Calculated properties

rev-vdW-DF2 gives WAl4 in Cm a volume per atom of 16 Å3/atom.
PET-OMat, harmonic, on a structure that the potential relaxed and DFT didn't predicts that 1T-vanadium diselenide in P-3m1 (remark: without LO-TO splitting) has a top zone-centre optical mode of 335 1/cm.
HSE06+D3 predicts that Mg48Si34O85(OH)62 in Pm has a theoretical electronic band gap of 6.4 eV.
HSE06 predicts that rutile-type magnesium hydride has a theoretical Eg^dir of 5.75 eV.
r²SCAN+D4 gives tetragonal cesium superoxide an E_f of -1.0 eV per atom. Measurements on CsO2 (I4/mmm) find a formation enthalpy of -68.3 kcal/mol (298 K).
AFQMC predicts that α-BeH2 in Ibam (on the r2SCAN structure) has an E_coh of 2.86 eV per atom.
GGA-PBE gives Fe2(SeO3)3 (ferric selenite) in P6_3/m (remark: in its own antiferromagnetic order) a net spin moment of 0.0 μB per atom.
revPBE predicts that beta-manganese sulfide has an E_f of -0.7 eV per atom. Experiment gives it a formation enthalpy of -47.6 kcal/mol, or -1.03 eV/atom (β, sphalerite, 298 K).
GGA-PBEsol gives As2O5 in P212121 a volume per atom of 12 Å3/atom. When As2O5 (P212121) is measured, the volume is 12.07 Å³/atom (diffraction).
B3LYP predicts that zircon-type ZrSiO4 has a theoretical electronic band gap of 6.6 eV. Measurements on ZrSiO4 (I41/amd) find a band gap of 6.5 eV (body-centred tetragonal, approximate experimental value).
r²SCAN+rVV10 gives cubic GaV4S8 a net spin moment of 0.4 μB per atom. Measurements on it find a saturation moment per atom of 0.062 μB.
HSEsol predicts that EuPO4 in P21/c has an elastic modulus C33 of 208 GPa, an elastic modulus C44 of 62.3 GPa and an elastic modulus C66 of 57.8 GPa.
vdW-DF2 predicts that MnBr2 (manganese(II) bromide) in P-3m1 has a local spin moment on Mn of 4.43 μB. When it is measured, the ordered moment is 5 μB (CdI2 type, for Mn).
mTASK predicts that In2BP3O12 in P6_3/m (on the r2SCAN structure) has a theoretical electronic band gap of 6.5 eV.
G₀W₀@PBE predicts that Tl2Hg3Se4 in C2/c (on the r2SCAN+rVV10 structure) has a theoretical Eg^dir of 1.80 eV. In experiments on it, the optical gap is 1.57 eV (at an unstated temperature).
MS2 predicts that hexagonal perovskite Ba5Ta4O15 has an E_f of -3.1 eV per atom.
GGA-PBEsol predicts that Mn5Si3-type Y5Si3 has an E_f of -0.8 eV per atom.
HSE06+D3 gives TaCl3 (tantalum trichloride) in C2/m a lattice constant a of 6.107 Å, a b-axis lattice constant of 9.749 Å, a c lattice constant of 6.279 Å and a β angle of 106.83 °.
B3LYP predicts that CuFeSe2 (copper iron selenide) in P-42m has a local spin moment on Fe of 3.55 μB.
r²SCAN+D3 predicts that pyrophanite (MnTiO3) in R-3 (remark: D3 may have made this false) has an E_f of -2.9 eV per atom. Measurements on it find a formation enthalpy of -1355.6 kJ/mol (298 K).
PBE0 predicts that A15 trichromium silicide has a theoretical Eg^dir of 1.02 eV.
HSE06 gives Mn3B4 in Immm an E_f of -0.1 eV per atom. As measured, Mn3B4 (Immm) has a formation enthalpy of -236.4 kJ/mol (orthorhombic, 298 K).
RPBE predicts that GaAs (gallium arsenide) has a longitudinal sound speed cl of 4.67 km s⁻¹, a transverse speed of sound of 2.82 km s⁻¹ and a ΘD of 318 K. Measurements on GaAs (F-43m) find a longitudinal speed of sound of 5150 m/s, a transverse speed of sound of 3.35 km/s (single crystal, 300 K, piezoelectrically active shear mode) and a Debye temperature of 345 K (calorimetric, low-temperature T^3 limit of the heat capacity).
LDA gives Lu2O3 in Ia-3 an isotropic shear modulus of 75.6 GPa, a Young's modulus (isotropic average) of 198 GPa, an isotropic Poisson's ratio of 0.310, an elastic modulus C11 of 258 GPa, an elastic modulus C12 of 132 GPa and an elastic modulus C13 of 132 GPa. When Lu2O3 (Ia-3) is measured, the shear modulus is 69.31 GPa (Mn2O3 type, polycrystal, 293 K, 96% dense, resonance), the Young's modulus is 200 GPa (ceramic) and the Poisson's ratio is 0.287 (polycrystal, 95.7% dense, 293 K, sonic resonance).
LAK gives KBiSe2 in R-3m a lattice constant a of 4.356 Å and a c lattice constant of 23.001 Å. When it is measured, a = 4.264, c = 23.029 Å (298 K, synchrotron powder diffraction).
r²SCAN+rVV10 gives wurtzite silver iodide an E_f of -0.2 eV per atom. Measurements on it find a formation enthalpy of -61.8 kJ/mol, or -0.32 eV/atom (iodargyrite, 298 K).
r²SCAN predicts that rock-salt SnTe in Fm-3m has a lattice constant a of 6.378 Å. When SnTe (Fm-3m) is measured, a = 6.323 Å (powder XRD).
AM05 gives 1T-chromium ditelluride a lattice constant a of 3.744 Å and a c lattice constant of 6.042 Å. Experiment gives it a = 3.796, c = 6.026 Å (1.6 K, neutron powder diffraction).
CAM-B3LYP predicts that MnWO4 (manganese tungstate) in P2/c (on the r2SCAN+U structure) has a theoretical electronic band gap of 6.4 eV.
vdW-DF3-opt2 predicts that Ca4GdO(BO3)3 (GdCOB) in Cm has a volume per atom of 12 Å3/atom. As measured, it has a volume of 12.49 Å³/atom (diffraction).
PBE+D3 gives B2 HfRu in Pm-3m an E_f of -0.8 eV per atom. As measured, it has a formation enthalpy of -183.6 kJ/mol (calorimetry).
revPBE gives β-cesium sulfate an E_f of -1.7 eV per atom. Measurements on it find a formation enthalpy of -1443 kJ/mol (orthorhombic).